DFT results

| formula | space group | system | method | theoretical band gap [eV] | measured |
|---|---|---|---|---|---|
| Ca$_{3}$MgPb$_{2}$ | I-42d, No. 122 | - | HSE06 hybrid DFT | 1.02 | - |
| MoPt$_{2}$Si$_{3}$ | Pmc2$_{1}$, No. 26 | - | r2SCAN meta-GGA | 0.00 | - |
| RbZn$_{4}$GaAs$_{4}$ | I-4m2, No. 119 | - | r2SCAN meta-GGA | 0.14 | - |
| CsAuBrCl2 | I4/mmm | - | HSE06 hybrid DFT | 1.09 | - |
| K$_{35}$F$_{39}$ | P2/m, No. 10 | treated as non-magnetic | r2SCAN+rVV10 | 1.88 | - |
| LiCrVTe$_{3}$ | R-3, No. 148 | - | r2SCAN+rVV10 | 0.00 | - |
| RbNa$_{2}$VO$_{4}$ | Pmn2$_{1}$, No. 31 | - | HSE06 hybrid DFT | 5.75 | - |
| Li3ZnAlS4 | P1 | - | r2SCANh | 4.73 | - |
| CeMgF6 | Fm-3m | - | DD-RSH-CAM with spin-orbit coupling | 11.63 | - |
| Li$_{3}$AuO$_{3}$ | C2/m, No. 12 | - | DD-r2SCANH with spin-orbit coupling | 4.82 | - |
| ordered Cs$_{1.5}$Na$_{0.5}$Cl | P-3m1, No. 164 | - | HSE06 hybrid DFT | 0.00 | - |
| Ca2AuSb | Pnma | - | HSE06 hybrid DFT | 0.00 | - |
| NaZnN | Pmn2$_{1}$, No. 31 | - | r2SCAN meta-GGA | 0.00 | - |
| C$_{3}$H$_{3}$S$_{2}$I | P-1, No. 2 | - | HSE06+D3 | 2.18 | - |
| cubic lithium bismuthide | Fm-3m, No. 225 | start: HSE06 | GW (G0W0 from HSE06) | 1.22 | band gap 0.7 eV (thermal gap) |
| Cs$_{2}$KCd$_{3}$P$_{3}$ | P6$_{3}$/mcm, No. 193 | - | HSE06 hybrid DFT | 0.96 | - |
| LaBS3 | Pna21 | - | HSE06 hybrid DFT | 3.47 | band gap 3.18 eV |
| Li$_{3}$Ni$_{3}$SnGe | R3m, No. 160 | - | r2SCAN meta-GGA | 0.00 | - |
| Na$_{5}$Cu$_{3}$Au$_{2}$O$_{10}$ | C2/m, No. 12 | - | HSE06 hybrid DFT | 2.37 | - |
| RbLiY$_{2}$Te$_{4}$ | R-3m, No. 166 | - | r2SCAN meta-GGA | 1.56 | - |
| Cu$_{3}$SbSe$_{3}$ | Pnma, No. 62 | - | HSE06 hybrid DFT | 1.28 | optical gap 0.95 eV (roughly, from a Tauc plot for an indirect gap, at room temperature, by optical absorption, on a powder) |
| Bi$_{2}$GeO$_{5}$ | Cmc2$_{1}$, No. 36 | - | DFT (PBE) | 2.36 | Bi2GeO5 (orthorhombic, Cmc21): optical gap 3.35 eV (powder, nanostructure, from absorption edge near 370 nm, nanosheet microflowers, UV-vis diffuse reflectance) |
| CsCu$_{3}$S$_{2}$ | C2/m, No. 12 | - | HSE06 hybrid DFT | 1.75 | - |
| EuPS$_{3}$ | P2$_{1}$/c, No. 14 | - | DFT (PBE) | 0.57 | - |